Relaxed structures from a DFT study of Ge on Se's site in As2Se3 (P21/c)

They can include metastable forms and reference structures, such as a clean host or a free molecule. Learned potentials proposed many of the starting structures, and made any amorphous part.

A periodic cell (As24GeSe35, charge +4), relaxed in r2SCAN+rVV10:
60
Lattice="0 9.9959 0 0.1042 0 12.0943 12.9675 0 0.0064" pbc="T T T"
As 3.747 6.827 0.146
As 8.171 6.775 0.194
As 12.568 6.668 0.294
Se 4.37 8.918 1.146
Se 0.091 8.804 1.249
Se 8.904 8.79 1.248
Se 1.953 2.061 1.438
Se 10.411 2.147 1.446
Se 6.235 2.088 1.496
Se 6.506 5.999 1.8
Se 10.951 5.838 1.88
Se 2.351 5.997 1.919
As 5.986 8.143 2.793
As 10.465 7.957 2.901
As 1.742 8.129 2.89
As 0.59 3.125 3.147
As 8.854 3.082 3.06
As 4.818 3.15 3.208
Se 8.519 0.969 4.134
Se 12.88 1.009 4.149
Se 4.317 1.006 4.21
Se 8.916 6.849 4.543
Se 0.356 7.086 4.611
Se 4.659 7.152 4.575
Se 10.684 3.886 4.699
Se 2.118 3.887 4.849
Se 6.421 3.928 4.858
As 11.239 1.723 5.708
As 6.966 1.813 5.811
As 2.764 1.837 5.903
As 1.782 8.288 6.176
As 6.109 8.269 6.197
As 10.438 7.137 6.368
Ge 10.137 4.563 7.083
Se 2.497 6.253 7.226
Se 6.486 6.182 7.331
Se 4.175 3.068 7.496
Se 12.326 3.251 7.455
Se 8.468 2.769 7.56
Se 0.11 9.014 7.833
Se 9.237 8.588 7.864
Se 4.577 9.229 7.872
As 4.013 7.119 8.891
As 8.141 6.772 9.002
As 2.796 2.054 9.194
As 0.301 7.173 9.308
As 6.751 1.907 9.421
As 11.23 1.933 9.363
Se 10.704 4.104 10.244
Se 2.209 4.124 10.258
Se 6.419 4.141 10.255
Se 2.407 8.207 10.56
Se 11.415 7.887 10.662
Se 6.909 8.009 10.656
Se 4.488 1.247 10.829
Se 8.48 1.163 10.943
Se 12.93 1.232 10.88
As 0.646 3.277 11.932
As 9.074 3.292 11.914
As 4.922 3.336 12.011

A periodic cell (As24GeSe35, charge +3, atomic moments summing to 0.6 μB), relaxed in r2SCAN+rVV10:
60
Lattice="0 9.9959 0 0.1042 0 12.0943 12.9675 0 0.0064" pbc="T T T"
As 3.786 6.793 0.137
As 8.165 6.778 0.147
As 12.561 6.68 0.302
Se 4.401 8.896 1.125
Se 0.152 8.804 1.237
Se 8.866 8.807 1.19
Se 1.924 2.061 1.475
Se 6.204 2.071 1.479
Se 10.425 2.137 1.508
Se 6.518 5.98 1.769
Se 10.933 5.88 1.888
Se 2.379 5.97 1.901
As 6.01 8.117 2.781
As 10.367 7.988 2.903
As 1.785 8.104 2.879
As 8.894 3.088 3.146
As 0.544 3.115 3.179
As 4.79 3.115 3.192
Se 8.529 0.948 4.16
Se 4.24 0.974 4.179
Se 12.84 1.001 4.182
Se 8.847 6.895 4.505
Se 4.67 7.108 4.548
Se 0.404 7.045 4.587
Se 10.681 3.906 4.793
Se 2.083 3.873 4.875
Se 6.372 3.861 4.878
As 6.923 1.734 5.816
As 11.255 1.759 5.796
As 2.737 1.819 5.909
As 1.811 8.247 6.161
As 6.112 8.252 6.164
As 10.419 7.468 6.261
Ge 10.191 4.731 7.231
Se 2.518 6.213 7.218
Se 6.553 6.176 7.297
Se 8.422 2.726 7.533
Se 4.162 3.024 7.508
Se 12.41 3.229 7.506
Se 9.134 8.771 7.812
Se 0.141 8.989 7.821
Se 4.597 9.192 7.859
As 8.2 6.861 8.944
As 4.042 7.08 8.874
As 2.741 2.037 9.208
As 0.315 7.145 9.288
As 6.884 1.911 9.351
As 11.239 1.955 9.37
Se 6.446 4.105 10.231
Se 2.162 4.128 10.258
Se 10.722 4.109 10.303
Se 2.43 8.157 10.537
Se 11.444 7.905 10.644
Se 6.909 8.019 10.617
Se 4.336 1.236 10.872
Se 8.547 1.17 10.949
Se 12.915 1.228 10.918
As 0.628 3.276 11.956
As 4.912 3.307 11.965
As 9.099 3.281 11.964

A periodic cell (As24GeSe35, charge +4), relaxed in r2SCAN+rVV10 with forces of up to 0.11 eV/Å left:
60
Lattice="0 9.9959 0 0.1042 0 12.0943 12.9675 0 0.0064" pbc="T T T"
As 3.955 6.865 0.04
As 8.094 6.792 0.16
As 12.475 6.785 0.235
Se 4.348 8.911 1.216
Se 8.846 8.857 1.2
Se 6.287 2.123 1.429
Se 10.559 2.058 1.431
Se 0.22 8.863 1.403
Se 1.888 2.224 1.524
Se 10.963 5.836 1.874
Se 6.56 6.022 1.885
Se 2.581 5.902 1.962
As 0.901 3.892 2.838
As 10.127 7.8 2.899
As 2.077 8.047 2.921
As 6 8.145 2.884
As 9.227 3.043 3.179
As 4.87 3.106 3.165
Ge 12.089 9.279 3.711
Se 8.537 0.948 4.141
Se 4.331 0.961 4.145
Se 4.623 7.121 4.623
Se 0.347 7.182 4.571
Se 11.134 3.585 4.654
Se 8.806 6.946 4.71
Se 6.411 3.886 4.849
Se 2.084 3.895 4.874
As 2.713 1.735 5.777
As 7.051 1.817 5.859
As 6.001 8.368 6.247
As 10.811 1.95 6.293
As 10.334 8.136 6.252
As 1.737 8.346 6.367
Se 2.307 6.194 7.237
Se 6.707 6.277 7.211
Se 11.005 6.074 7.267
Se 4.032 2.924 7.438
Se 8.591 3.049 7.413
Se 12.59 2.875 7.589
Se 0.093 9.051 7.979
Se 4.442 9.082 7.965
Se 8.936 9.087 7.962
As 3.891 6.92 8.901
As 12.581 6.874 8.937
As 8.245 6.98 8.939
As 2.721 1.909 9.219
As 7.057 1.952 9.237
As 11.328 1.804 9.409
Se 2.095 4.045 10.149
Se 6.553 4.127 10.15
Se 10.777 3.988 10.255
Se 2.517 7.974 10.641
Se 6.826 8.022 10.639
Se 11.19 7.906 10.708
Se 4.443 1.246 10.814
Se 8.545 1.149 10.934
Se 12.975 1.109 11.015
As 0.55 3.267 11.846
As 9.202 3.239 11.946
As 5.016 3.32 11.883

A periodic cell (As24GeSe35, charge +3, atomic moments summing to 0.5 μB), relaxed in r2SCAN+rVV10 with forces of up to 0.18 eV/Å left:
60
Lattice="0 9.9959 0 0.1042 0 12.0943 12.9675 0 0.0064" pbc="T T T"
As 3.793 6.737 0.114
As 8.063 6.771 0.135
As 12.462 6.849 0.21
Se 4.335 8.842 1.171
Se 8.78 8.831 1.182
Se 6.284 2.091 1.45
Se 10.62 2.051 1.437
Se 2.155 2.157 1.351
Se 0.174 8.953 1.353
Se 10.982 5.848 1.849
Se 2.297 5.922 1.893
Se 6.54 5.984 1.866
As 2.06 8.093 2.842
As 10.12 7.811 2.86
As 5.953 8.105 2.856
As 0.658 2.276 3.217
As 9.232 3.043 3.155
As 4.894 3.123 3.182
Ge 12.081 9.35 3.657
Se 8.605 0.949 4.162
Se 4.37 0.981 4.181
Se 0.324 7.261 4.53
Se 4.557 7.065 4.58
Se 11.017 3.765 4.704
Se 8.814 6.968 4.683
Se 1.866 3.637 4.761
Se 6.492 3.877 4.84
As 2.823 1.758 5.904
As 7.089 1.807 5.865
As 10.308 8.187 6.237
As 5.937 8.318 6.209
As 10.869 2.053 6.28
As 1.729 8.379 6.314
Se 2.243 6.197 7.166
Se 6.67 6.258 7.203
Se 10.997 6.14 7.258
Se 8.605 3.052 7.439
Se 4.173 3.064 7.456
Se 12.633 2.967 7.585
Se 4.407 9.046 7.949
Se 8.859 9.105 7.928
Se 0.11 9.098 7.96
As 3.828 6.884 8.88
As 12.563 6.942 8.937
As 8.212 6.992 8.917
As 2.835 2.029 9.21
As 7.103 1.951 9.236
As 11.391 1.87 9.405
Se 2.199 4.144 10.179
Se 6.636 4.124 10.178
Se 10.793 4.03 10.282
Se 2.47 7.947 10.616
Se 6.787 7.995 10.621
Se 11.157 7.977 10.689
Se 4.502 1.254 10.802
Se 8.607 1.159 10.93
Se 0.109 1.22 10.966
As 0.708 3.322 11.929
As 5.067 3.323 11.888
As 9.236 3.241 11.962

A periodic cell (As24GeSe35, charge +4), relaxed in r2SCAN+rVV10 with forces of up to 0.13 eV/Å left:
60
Lattice="0 9.9959 0 0.1042 0 12.0943 12.9675 0 0.0064" pbc="T T T"
As 3.771 6.625 0.087
As 8.054 6.823 0.123
As 12.483 6.787 0.214
Se 0.287 8.838 1.223
Se 8.686 8.885 1.164
Se 1.883 2.06 1.345
Se 6.335 1.913 1.401
Se 10.626 2.114 1.435
Se 4.021 8.756 1.364
Se 2.28 5.768 1.808
Se 6.51 5.964 1.812
Se 10.904 5.987 1.882
As 1.997 8.007 2.689
As 10.266 8.112 2.816
As 5.953 8.035 2.86
As 0.498 3.023 3.067
As 4.928 2.954 3.104
As 9.13 3.061 3.083
Se 12.862 0.953 4.146
Se 4.27 0.871 4.159
Se 8.729 0.969 4.185
Se 4.653 6.941 4.581
Se 8.887 7.085 4.578
Se 2.186 3.806 4.67
Se 6.432 3.783 4.805
Se 10.596 3.864 4.943
As 2.785 1.8 5.851
As 7.11 1.754 5.868
As 11.402 1.785 5.878
Ge 12.796 5.196 5.85
As 5.995 8.186 6.166
As 10.288 8.291 6.172
As 2.076 8.568 6.448
Se 2.259 6.22 7.066
Se 6.603 6.186 7.282
Se 12.866 3.168 7.387
Se 10.947 6.3 7.419
Se 4.208 2.977 7.459
Se 8.46 3.014 7.471
Se 4.186 8.963 7.815
Se 8.795 9.119 7.895
Se 0.338 9.231 7.975
As 3.783 6.748 8.927
As 8.157 7.017 8.952
As 12.673 7.131 9.027
As 7.162 1.949 9.212
As 2.78 2.008 9.193
As 11.181 2.147 9.303
Se 6.545 4.032 10.228
Se 2.243 4.134 10.195
Se 10.794 4.311 10.26
Se 2.468 7.887 10.611
Se 6.721 8.059 10.632
Se 11.209 8.06 10.708
Se 8.965 1.274 10.77
Se 12.861 1.321 10.837
Se 4.312 1.165 10.864
As 5.023 3.179 11.93
As 0.608 3.351 11.868
As 9.307 3.358 11.954

A periodic cell (As24GeSe35, charge +3, atomic moments summing to 0.5 μB), relaxed in r2SCAN+rVV10:
60
Lattice="0 9.9959 0 0.1042 0 12.0943 12.9675 0 0.0064" pbc="T T T"
As 3.768 6.667 0.035
As 8.091 6.81 0.144
As 12.508 6.785 0.206
Se 0.291 8.849 1.207
Se 8.77 8.849 1.191
Se 4.078 8.766 1.336
Se 6.318 1.931 1.406
Se 1.91 2.055 1.352
Se 10.61 2.092 1.453
Se 2.286 5.807 1.771
Se 6.52 5.958 1.819
Se 10.978 5.977 1.911
As 2.026 8.042 2.665
As 5.97 8.017 2.889
As 10.328 8.085 2.866
As 0.511 3.017 3.066
As 4.911 2.965 3.113
As 9.118 3.044 3.112
Se 12.853 0.955 4.145
Se 4.277 0.873 4.169
Se 8.677 0.942 4.188
Se 4.646 6.99 4.611
Se 8.921 7.05 4.586
Se 2.189 3.795 4.673
Se 6.423 3.789 4.811
Se 10.604 3.854 4.908
As 2.768 1.776 5.865
As 7.091 1.758 5.879
As 11.388 1.793 5.878
Ge 12.897 5.208 5.906
As 10.331 8.248 6.177
As 6.014 8.253 6.209
As 1.562 8.459 6.198
Se 2.189 6.307 7.025
Se 6.661 6.199 7.251
Se 12.856 3.12 7.408
Se 10.943 6.243 7.422
Se 4.177 2.977 7.462
Se 8.455 3.014 7.475
Se 4.414 9.04 7.877
Se 8.844 9.106 7.893
Se 0.158 9.239 7.986
As 3.836 6.92 8.827
As 8.175 7.014 8.941
As 12.619 7.13 9.047
As 2.77 1.99 9.202
As 7.15 1.951 9.215
As 11.194 2.11 9.31
Se 6.551 4.042 10.229
Se 2.216 4.119 10.199
Se 10.804 4.272 10.272
Se 2.493 7.95 10.564
Se 6.774 8.041 10.662
Se 11.173 8.051 10.745
Se 8.931 1.251 10.786
Se 4.322 1.175 10.87
Se 12.853 1.29 10.851
As 5.02 3.2 11.927
As 0.622 3.33 11.865
As 9.303 3.327 11.963

A periodic cell (As24GeSe35, charge +4), relaxed in r2SCAN+rVV10 with forces of up to 0.11 eV/Å left:
60
Lattice="0 9.9959 0 0.1042 0 12.0943 12.9675 0 0.0064" pbc="T T T"
As 3.978 6.81 0.18
As 8.18 6.799 0.221
As 12.553 6.758 0.225
Se 0.193 8.86 1.24
Se 4.472 8.912 1.186
Se 8.884 8.894 1.165
Se 10.492 2.095 1.382
Se 6.226 2.16 1.395
Se 1.831 2.236 1.484
Se 10.945 5.939 1.877
Se 6.678 6.078 1.994
Se 2.584 6.018 2.123
As 0.867 3.943 2.762
As 10.351 8.046 2.866
As 1.827 8.215 2.861
As 6.068 8.243 2.898
As 9.179 3.095 3.13
As 4.823 3.162 3.131
Se 4.266 0.998 4.053
Se 8.51 0.99 4.095
Se 8.873 6.97 4.519
Se 11.1 3.602 4.597
Se 0.468 7.196 4.699
Se 4.699 7.182 4.651
Se 1.992 3.882 4.844
Se 6.354 3.905 4.836
Ge 12.202 9.346 5.425
As 2.628 1.698 5.682
As 7.004 1.814 5.807
As 10.767 1.952 6.218
As 10.247 7.898 6.257
As 6.104 8.324 6.294
As 2.185 8.192 6.35
Se 11.147 5.939 7.235
Se 2.515 6.062 7.294
Se 6.741 6.221 7.255
Se 3.956 2.799 7.393
Se 8.535 3.02 7.382
Se 12.558 2.831 7.551
Se 0.223 9.06 7.794
Se 4.488 8.997 8.026
Se 9.047 8.991 7.997
As 12.656 6.867 8.88
As 4.066 6.817 9.016
As 8.275 6.883 8.998
As 2.649 1.823 9.195
As 6.987 1.926 9.195
As 11.252 1.788 9.364
Se 2.031 3.976 10.09
Se 6.458 4.104 10.087
Se 10.712 3.977 10.197
Se 11.278 7.863 10.617
Se 2.592 7.856 10.678
Se 6.875 7.976 10.652
Se 4.389 1.192 10.79
Se 8.474 1.138 10.892
Se 12.881 1.066 10.973
As 0.478 3.228 11.798
As 4.93 3.292 11.828
As 9.135 3.244 11.891

A periodic cell (As24GeSe35, charge +4), relaxed in r2SCAN+rVV10 with forces of up to 0.10 eV/Å left:
60
Lattice="0 9.9959 0 0.1042 0 12.0943 12.9675 0 0.0064" pbc="T T T"
As 3.883 6.909 0.013
As 7.959 6.666 0.173
As 12.372 6.789 0.176
Se 8.613 8.752 1.139
Se 4.324 8.889 1.215
Se 0.209 8.858 1.285
Se 6.291 2.009 1.44
Se 10.707 1.639 1.513
Se 2.054 2.316 1.498
Se 6.407 5.92 1.885
Se 10.936 5.918 1.901
Se 2.497 5.945 2.025
As 0.999 3.981 2.837
As 10.075 7.934 2.822
As 5.922 8.062 2.894
As 1.75 8.023 3.045
Ge 11.767 0.002 3.094
As 9.304 2.797 3.117
As 4.974 3.114 3.196
Se 8.563 0.785 4.199
Se 4.438 0.971 4.175
Se 0.206 7.092 4.642
Se 4.544 7.096 4.646
Se 11.054 3.584 4.678
Se 8.835 7.019 4.657
Se 6.661 3.84 4.775
Se 2.256 3.95 4.863
As 2.806 1.782 5.777
As 7.066 1.76 5.858
As 10.319 8.211 6.248
As 5.978 8.303 6.231
As 10.867 1.933 6.314
As 1.576 8.32 6.299
Se 10.931 6.113 7.234
Se 6.64 6.208 7.206
Se 2.22 6.233 7.253
Se 4.144 2.99 7.424
Se 8.637 2.968 7.429
Se 12.603 2.944 7.607
Se 4.446 9.095 7.937
Se 8.823 9.049 7.974
Se 12.962 9.06 7.986
As 8.178 6.92 8.918
As 12.487 6.891 8.932
As 3.829 6.958 8.873
As 7.154 1.796 9.176
As 2.819 1.958 9.177
As 11.385 1.836 9.426
Se 2.198 4.086 10.131
Se 6.913 3.981 10.32
Se 10.732 4.005 10.289
Se 6.725 7.916 10.631
Se 2.479 8.037 10.619
Se 11.062 7.913 10.681
Se 4.52 1.206 10.77
Se 8.635 1.031 10.895
Se 0.14 1.156 10.952
As 8.973 3.254 11.761
As 5.06 3.219 11.929
As 0.689 3.287 11.852

A periodic cell (As24GeSe35, charge +2), relaxed in r2SCAN+rVV10 with forces of up to 0.11 eV/Å left:
60
Lattice="0 9.9959 0 0.1042 0 12.0943 12.9675 0 0.0064" pbc="T T T"
As 12.449 6.749 0.209
As 8.127 6.777 0.171
Se 8.759 8.845 1.201
Se 4.435 8.858 1.238
Se 0.25 8.768 1.252
Se 2.077 2.316 1.361
Se 10.507 2.068 1.467
Se 6.186 2.164 1.455
Se 6.604 5.936 1.878
Se 10.88 5.934 1.89
Se 2.658 5.878 2.045
As 1.011 4.046 2.593
As 6.075 8.051 2.896
As 10.301 8.052 2.89
As 1.711 7.952 2.968
As 9.089 2.992 3.189
As 4.861 3.128 3.25
Ge 12.588 1.95 3.941
Se 4.264 0.931 4.087
Se 8.566 0.872 4.187
Se 0.238 6.95 4.607
Se 4.685 7.029 4.612
Se 8.924 6.986 4.606
Se 10.885 3.637 4.817
Se 1.5 3.455 4.945
Se 6.453 3.793 4.928
As 2.794 1.512 5.867
As 7.07 1.705 5.932
As 11.347 1.576 6.106
As 1.676 8.128 6.213
As 6.083 8.238 6.216
As 10.327 8.18 6.233
Se 2.368 6.066 7.188
Se 6.707 6.167 7.249
Se 10.945 6.108 7.276
Se 4.076 2.836 7.418
Se 8.453 2.911 7.553
Se 12.714 2.79 7.66
Se 0.2 8.971 7.947
Se 4.491 9.024 7.888
Se 8.846 9.047 7.963
As 3.959 6.865 8.824
As 12.548 6.856 8.933
As 8.223 6.935 8.954
As 2.684 1.864 9.197
As 6.991 1.944 9.242
As 11.29 1.844 9.395
Se 2.064 4.044 10.027
Se 6.428 4.097 10.168
Se 10.759 4.019 10.287
Se 2.603 7.942 10.585
Se 11.195 7.934 10.665
Se 6.779 7.988 10.666
Se 4.27 1.218 10.908
Se 12.935 1.104 11.024
Se 8.513 1.196 10.974
As 0.61 3.261 11.796
As 4.885 3.328 11.885
As 9.165 3.275 11.966
As 4.189 6.91 12.06

A periodic cell (As24GeSe35, charge -1, atomic moments summing to 0.5 μB), relaxed in r2SCAN+rVV10:
60
Lattice="0 9.9959 0 0.1042 0 12.0943 12.9675 0 0.0064" pbc="T T T"
As 8.082 6.731 0.171
As 3.657 6.769 0.187
As 12.447 6.823 0.212
Se 4.394 8.827 1.189
Se 8.728 8.787 1.212
Se 12.908 8.939 1.281
Se 2.083 2.101 1.372
Se 6.274 2.079 1.441
Se 10.6 1.994 1.456
Se 6.541 5.919 1.879
Se 10.933 5.924 1.908
Se 2.107 6.039 1.864
As 5.941 8.043 2.865
As 10.275 8.021 2.915
As 1.512 8.264 2.964
As 0.589 2.956 3.111
As 9.245 3.001 3.225
As 4.861 3.084 3.161
Se 4.271 0.937 4.103
Se 8.532 0.88 4.153
Ge 0.443 0.755 4.269
Se 0.213 7.037 4.631
Se 4.527 7.04 4.588
Se 8.883 6.962 4.622
Se 2.077 3.816 4.817
Se 10.848 3.616 4.888
Se 6.43 3.812 4.852
As 2.705 1.716 5.802
As 11.589 1.526 5.886
As 7.057 1.746 5.886
As 5.962 8.221 6.199
As 10.284 8.189 6.221
As 1.603 8.259 6.228
Se 2.314 6.191 7.229
Se 10.939 6.135 7.277
Se 6.585 6.165 7.26
Se 8.505 2.924 7.475
Se 12.854 2.857 7.503
Se 4.196 3.018 7.472
Se 4.467 9.091 7.918
Se 8.767 9.054 7.927
Se 0.099 9.064 7.963
As 8.179 6.933 8.918
As 3.845 6.977 8.929
As 12.485 6.934 8.962
As 2.808 2.002 9.167
As 7.075 1.982 9.207
As 11.444 1.944 9.257
Se 2.234 4.124 10.156
Se 6.549 4.109 10.215
Se 10.815 4.074 10.233
Se 2.43 8.022 10.63
Se 6.788 7.943 10.656
Se 11.086 7.978 10.662
Se 4.369 1.232 10.868
Se 8.623 1.182 10.906
Se 13.034 1.251 10.938
As 9.299 3.227 11.948
As 0.76 3.325 11.931
As 4.982 3.289 11.915

A periodic cell (As24GeSe35, charge +1, atomic moments summing to 0.6 μB), relaxed in r2SCAN+rVV10 with forces of up to 0.11 eV/Å left:
60
Lattice="0 9.9959 0 0.1042 0 12.0943 12.9675 0 0.0064" pbc="T T T"
As 3.766 6.682 0.19
As 8.053 6.698 0.169
As 12.437 6.788 0.222
Se 4.484 8.789 1.121
Se 8.693 8.773 1.174
Se 0.154 8.944 1.162
Se 2.112 1.918 1.37
Se 6.291 2.022 1.449
Se 10.556 1.967 1.415
Se 6.551 5.895 1.918
Se 10.935 5.898 1.898
Se 2.232 6.021 1.995
As 1.932 8.305 2.724
As 5.988 8.041 2.88
As 10.2 7.968 2.876
As 0.583 2.563 3.13
As 4.879 3.037 3.161
As 9.234 2.993 3.172
Ge 12.265 0.393 3.798
Se 4.324 0.913 4.174
Se 8.604 0.91 4.212
Se 8.836 6.94 4.616
Se 4.518 7.09 4.599
Se 0.284 7.984 4.566
Se 1.931 3.656 4.758
Se 10.985 3.675 4.758
Se 6.443 3.823 4.827
As 2.802 1.74 5.886
As 7.068 1.782 5.908
As 11.349 1.702 6.001
As 5.976 8.236 6.23
As 10.247 8.178 6.204
As 1.825 8.533 6.434
Se 2.22 6.263 7.142
Se 6.624 6.15 7.216
Se 11 6.151 7.224
Se 12.828 2.9 7.51
Se 4.174 3.001 7.464
Se 8.499 2.976 7.499
Se 8.786 9.006 7.946
Se 4.51 8.996 8.028
Se 0.12 9.121 8.064
As 3.833 6.83 8.889
As 8.181 6.878 8.922
As 12.536 6.93 8.94
As 2.788 1.975 9.203
As 7.074 1.966 9.205
As 11.436 1.948 9.28
Se 2.214 4.094 10.195
Se 6.517 4.088 10.207
Se 10.842 4.073 10.255
Se 2.486 7.894 10.646
Se 6.759 7.885 10.63
Se 11.111 7.928 10.679
Se 4.379 1.186 10.851
Se 8.633 1.169 10.877
Se 13.033 1.213 10.922
As 5.003 3.234 11.922
As 9.265 3.232 11.905
As 0.768 3.234 11.981

A periodic cell (As24GeSe35, charge +4), relaxed in r2SCAN+rVV10:
60
Lattice="0 9.9959 0 0.1042 0 12.0943 12.9675 0 0.0064" pbc="T T T"
As 3.767 6.805 0.125
As 8.07 6.773 0.12
As 12.508 6.944 0.153
Se 8.821 8.8 1.205
Se 4.333 8.887 1.205
Se 10.586 2.039 1.282
Se 0.096 9.016 1.412
Se 1.781 2.721 1.49
Se 6.304 2.094 1.554
Se 11.025 5.807 1.719
Se 6.532 5.985 1.839
Se 2.248 6.035 1.893
As 2.026 8.195 2.844
As 10.116 7.683 2.865
As 5.949 8.09 2.869
As 9.379 3.035 3.094
As 4.891 3.082 3.305
As 0.596 2.196 3.517
Ge 11.963 9.236 3.781
Se 8.716 0.933 4.03
Se 4.336 0.938 4.281
Se 11.515 3.61 4.314
Se 0.361 7.191 4.533
Se 4.567 7.048 4.583
Se 8.826 6.804 4.671
Se 1.928 3.646 4.887
Se 6.496 3.824 4.915
As 7.33 1.777 5.855
As 2.817 1.716 6.01
As 11.02 1.995 6.15
As 10.299 8.084 6.201
As 5.997 8.25 6.197
As 1.725 8.356 6.314
Se 9.036 3.102 7.04
Se 11.057 6.079 7.249
Se 2.284 6.207 7.205
Se 6.654 6.199 7.257
Se 4.133 3.071 7.537
Se 12.659 2.944 7.639
Se 0.096 9.087 7.929
Se 4.469 9.086 7.916
Se 8.884 9.067 7.881
As 12.589 6.937 8.929
As 3.853 6.96 8.902
As 8.242 6.962 8.91
As 11.299 1.856 9.35
As 2.783 2.036 9.258
As 6.75 1.93 9.41
Se 10.645 4.026 10.173
Se 2.186 4.124 10.261
Se 6.5 4.178 10.279
Se 2.477 8.034 10.616
Se 6.819 7.998 10.597
Se 11.154 8.01 10.635
Se 4.678 1.268 10.758
Se 8.435 1.147 10.937
Se 12.972 1.246 10.966
As 0.38 3.437 11.802
As 9.141 3.257 11.89
As 5.056 3.337 12.066

A periodic cell (As24GeSe35, charge +3, atomic moments summing to 0.5 μB), relaxed in r2SCAN+rVV10 with forces of up to 0.15 eV/Å left:
60
Lattice="0 9.9959 0 0.1042 0 12.0943 12.9675 0 0.0064" pbc="T T T"
As 3.86 6.786 0.073
As 8.107 6.776 0.126
As 12.497 6.81 0.194
Se 8.857 8.833 1.18
Se 4.381 8.871 1.169
Se 0.201 8.912 1.346
Se 2.098 2.099 1.447
Se 10.566 2.028 1.488
Se 6.252 2.091 1.467
Se 2.373 5.916 1.833
Se 11.019 5.837 1.854
Se 6.575 5.994 1.851
As 2.094 8.063 2.825
As 5.999 8.118 2.842
As 10.163 7.799 2.868
As 0.601 3.08 3.054
As 9.148 3.014 3.189
As 4.843 3.124 3.184
Ge 12.114 9.308 3.657
Se 8.515 0.923 4.198
Se 4.312 0.984 4.191
Se 0.358 7.213 4.514
Se 4.607 7.086 4.57
Se 8.836 6.969 4.682
Se 10.878 3.735 4.785
Se 1.996 3.795 4.826
Se 6.426 3.887 4.858
As 2.772 1.791 5.895
As 7.013 1.819 5.897
As 10.351 8.171 6.229
As 5.986 8.349 6.193
As 10.744 2.013 6.348
As 1.74 8.362 6.308
Se 2.309 6.202 7.175
Se 6.708 6.28 7.19
Se 11.02 6.119 7.262
Se 4.159 3.041 7.463
Se 8.544 3.061 7.483
Se 12.551 2.947 7.602
Se 0.112 9.096 7.937
Se 4.453 9.105 7.915
Se 8.922 9.112 7.925
As 12.6 6.929 8.923
As 3.876 6.952 8.864
As 8.254 7.004 8.907
As 2.81 2.017 9.209
As 7.049 1.954 9.292
As 11.367 1.859 9.457
Se 2.196 4.133 10.176
Se 6.577 4.135 10.205
Se 10.793 4.021 10.337
Se 2.509 7.984 10.603
Se 6.845 8.019 10.616
Se 11.195 7.957 10.679
Se 4.457 1.245 10.823
Se 0.111 1.179 10.977
Se 8.562 1.156 10.973
As 0.742 3.267 11.936
As 5.012 3.312 11.916
As 9.22 3.23 12.004

A periodic cell (As48GeSe71, charge +3, atomic moments summing to 0.5 μB), relaxed in r2SCAN+rVV10:
120
Lattice="0.1042 9.9959 12.0943 -0.1042 9.9959 -12.0943 -12.9675 9.9959 -0.0064" pbc="T T T"
Se -12.832 18.888 -10.764
Se -2.453 12.004 -10.674
Se -6.49 15.893 -10.247
As -10.917 18.025 -9.299
As -3.849 12.993 -8.955
Ge -0.955 9.274 -8.432
Se -4.465 10.903 -7.917
Se -12.689 17.189 -7.571
Se -8.488 17.006 -7.522
Se -2.053 13.7 -7.41
Se -6.577 13.835 -7.277
As -5.991 11.785 -6.216
As -10.322 21.73 -6.161
As -2.761 8.188 -5.878
As -7.116 18.293 -5.906
As -2.279 12.067 -5.753
As -11.31 18.36 -5.79
Se -10.78 16.219 -4.873
Se -2.086 6.158 -4.835
Se -6.511 16.236 -4.842
Se -2.138 16.175 -4.842
Se -4.514 13.091 -4.664
Se -8.903 13.049 -4.618
Se -8.933 22.966 -4.584
Se -0.555 13.059 -4.439
Se -4.22 9.112 -4.18
Se -12.962 19.12 -4.191
Se -8.656 19.116 -4.186
Se -4.262 19.096 -4.178
As -4.837 6.989 -3.182
As -0.517 6.987 -3.168
As -0.504 16.911 -3.212
As -9.205 16.984 -3.178
As -4.885 16.987 -3.209
As -10.257 11.995 -2.889
As -6 21.932 -2.853
As -6.042 11.995 -2.805
As -10.34 21.992 -2.835
As -1.754 11.941 -2.614
Se -2.253 4.059 -1.875
Se -10.862 14.093 -1.878
Se -10.934 24.115 -1.853
Se -6.525 14.153 -1.843
Se -2.369 14.073 -1.709
Se -6.25 7.999 -1.456
Se -1.937 7.986 -1.452
Se -10.623 17.981 -1.453
Se -6.256 17.999 -1.443
Se -1.864 17.951 -1.426
Se -8.553 11.225 -1.305
Se -0.047 1.195 -1.211
Se -4.398 21.142 -1.2
Se -8.757 21.207 -1.181
Se -4.533 11.167 -1.135
Se -0.063 11.205 -1.093
As -3.788 3.222 -0.182
As -12.382 13.246 -0.16
As -8.065 13.264 -0.128
As -12.383 23.263 -0.085
As -8.08 23.257 -0.145
As -3.884 13.209 -0.012
As -9.071 26.711 0.041
As -0.557 6.719 0.146
As -4.841 6.754 0.141
As -9.238 16.72 0.136
As -4.869 16.723 0.092
As -0.453 16.802 0.159
Se -8.554 8.794 1.17
Se -4.243 8.801 1.22
Se -12.895 18.76 1.205
Se -8.595 18.777 1.18
Se -4.101 18.77 1.169
Se -10.857 12.032 1.34
Se -6.722 11.994 1.485
Se -2.435 11.965 1.508
Se -10.967 22.02 1.476
Se -6.692 22.024 1.452
Se -2.114 5.881 1.848
Se -1.883 15.775 1.836
Se -10.553 25.863 1.829
Se -10.73 15.852 1.853
Se -6.327 15.917 1.854
As -2.789 17.727 2.849
As -6.995 18.035 2.821
As -6.923 8.009 2.856
As -2.645 8 2.869
As -11.313 17.97 2.86
As -12.326 12.414 3.221
As -8.113 13.013 3.222
As -12.424 22.988 3.184
As -8.09 23.045 3.181
As -3.822 12.955 3.255
Se -4.405 10.836 4.23
Se -8.703 10.88 4.21
Se -0.018 10.879 4.194
Se -8.652 20.936 4.203
Se -4.061 7.012 4.603
Se -12.736 16.973 4.584
Se -8.345 17.003 4.562
Se -4.123 16.91 4.665
Se -11.014 13.679 4.763
Se -10.85 23.818 4.825
Se -6.54 13.764 4.894
Se -2.21 13.755 4.875
As -5.898 11.706 5.949
As -1.533 11.711 5.92
As -10.197 21.785 5.906
As -11.316 18.213 6.147
As -6.975 18.271 6.147
As -2.656 8.242 6.188
Se -10.65 16.148 7.179
Se -6.262 16.221 7.192
Se -4.483 12.938 7.52
Se -0.14 12.956 7.509
Se -12.777 19.042 7.915
Se -8.499 19.067 7.869
As -9.061 16.924 8.826
As -1.546 11.935 9.228
Se -6.437 14.068 10.231
Se -10.421 17.942 10.595
